DFT results

- TaNbC2 (P-6), at 2.5 GPa: PET-OMat-S (machine-learned potential) volume per atom 12.2 Å^3/atom
- NbWMo2Se8 (No. 156): GFN1-xTB (tight binding) (remark: without LO-TO splitting) highest Γ-point phonon frequency 300 cm^-1
- NaCO2 (No. 14), under uniaxial strain of -0.5% in the [010] direction: PBEsol (remark: doubtful) mh* (harmonic average over directions) 5.635 m_e
- Ga2TeSe (R3m): optB88-vdW theoretical Eg 0.31 eV [measured: GaTe0.5Se0.5 (alloy, monoclinic, C2/m): band gap = 1.8 eV (nanostructure, photoluminescence)]
- fcc Ni: AM05 magnetization M 0.61 μB/atom [measured: saturation moment per atom = 0.616 μB (fcc, ground state, T = 0)]
- GeAs2S4 (No. 62): PBE volume per atom 23.1 Å^3/atom
- BAl3Sb4 (Pmm2), at 1.5 GPa: optB88-vdW average DOS within approximately ±0.2 eV of the Fermi level 0.288 states/eV per atom
- B2 GdMg: r2SCAN volume per atom 28.0 Å^3/atom [measured: volume = 27.96 Å³/atom (diffraction)]
- BiSbTe3 (No. 160), -2.25% isotropic strain within the (0001) plane: PBE+D3(BJ) (remark: without LO-TO splitting) highest Γ-point phonon frequency 166 cm^-1 [measured: unstrained BiSbTe3 (alloy, R-3m): highest zone-centre phonon = 155.5 cm⁻¹ (Raman)]
- HfZr3S8 (No. 215): PBE electron band mass 0.39 m_e
- VSnTe4 (No. 164): r2SCAN average DOS within approximately ±0.4 eV of the Fermi level 0.689 states/eV per atom, spin polarization ratio near the Fermi energy 44.40 %, maximum atom-resolved spin moment 1.783 Bohr magnetons
- Hf3Zr2C5 (C2/m), -1.6% uniaxial strain along [001]: PET-OMat-S (machine-learned potential) ΔE vs. the undeformed cell 3.693 meV per atom, axial stress under uniaxial loading (tensile positive) -5.862 GPa
- La2YLuO6 (No. 156), -1.5% isotropic strain within the (0001) plane: PBEsol (remark: doubtful) mh* (harmonic average over directions) 1.103 m_e
- Cd2NiH4 (No. 65), constrained to the Mg2NiH4 lattice: PBEsol average DOS within approximately ±0.4 eV of the Fermi level 0.112 states/eV per atom
- SnSi7C8 (No. 160): PBEsol theoretical Eg 0.25 eV
- Co2NiSi6 (No. 139), +2.4% isotropic strain within the (001) plane: r2SCAN average DOS within approximately ±0.2 eV of the Fermi level 0.225 states/eV per atom, ΔE vs. the undeformed cell 10.63 meV per atom, average in-plane stress (tensile positive) 5.599 GPa